Simulation summary

crystal	symmetry	system	expt.	theory	remark	result
MnRh2Se4	C2/m	-	-	r²SCAN	-	net magnetic moment 0.71 μB/atom
Mg2Mn2S3Se	R3m	-	-	HSE06	not the ground state	density 2.945 g/cm³; mean distance to the nearest neighbour 2.457 Å; lattice constant a 4.054 Å; lattice constant c 39.66 Å; mean distance from the Mn site to its 4 nearest neighbours 2.487 Å
Mn3Pd4	C2/m	-	-	PBEsol	not the ground state	formation energy -0.01 eV/atom
LiVBr4	P2/m	parallel spins	-	HSE06	-	net magnetic moment 0.33 μB/atom
SrPdSb3	I4mm	-	-	r²SCAN	-	density 6.781 g/cm³; mean distance to the nearest neighbour 2.853 Å; lattice constant a 5.279 Å; lattice constant c 9.829 Å; mean distance from the Sb site to its first shell of neighbours 2.753 Å
Pd4Zn5	I4/mmm	-	-	r²SCAN	-	formation energy -0.41 eV/atom
Zr3Co2Cu	Cmmm	-	-	PBEsol	-	theoretical band gap 0.00 eV
CaZnGe2O6	R-3	-	CaZnGe2O6 (C2/c): volume 12.01 Å³/atom (298 K, diffraction)	MACE-MPA-0 (machine-learned potential)	-	volume 12.8 Å³/atom
LiInGeS4	I-4	-	-	r²SCAN	-	theoretical band gap 3.07 eV
wurtzite ZnTe	-	-	ZnTe (F-43m): shear modulus 23.5 GPa, Young's modulus 61.1 GPa; ZnTe (phase not stated): hole mass 0.6 m_e (directional geometric average mass)	PBEsol	-	hole mass (harmonic mean over directions) 0.225 m_e; shear modulus (Hill average) 23.71 GPa; Young's modulus (Hill average) 61.49 GPa; elastic constant C11 84.59 GPa; elastic constant C12 37.65 GPa
Mg6SnSSe6	R3m	-	-	r²SCAN	-	density 4.334 g/cm³; mean distance to the nearest neighbour 2.741 Å; lattice constant a 3.890 Å; lattice constant c 67.57 Å; mean distance from the Mg site to its 6 nearest neighbours 2.730 Å
Rh2Pd2SbAs	P4mm	-	-	vdW-DF-cx	-	density of states within about 0.2 eV of the Fermi level 0.154 states/eV per atom
Fe2Ir5Ni2Si	P4/mmm	-	-	PBEsol+SOC	-	density of states within about 0.2 eV of the Fermi level 1.147 states/eV per atom
r-BN	R3m	-	optical gap 5.95 eV (3-layer polytype, 8 K, micro-photoluminescence)	HSE06	-	theoretical band gap 5.40 eV
TaW6Co	P4/mmm	-	-	HSE06	-	theoretical band gap 0.00 eV
ScZnGa	P-62m	-	-	PET-OMat-S (machine-learned potential)	-	lowest optical phonon at the zone centre (negative if imaginary) 61.46 cm⁻¹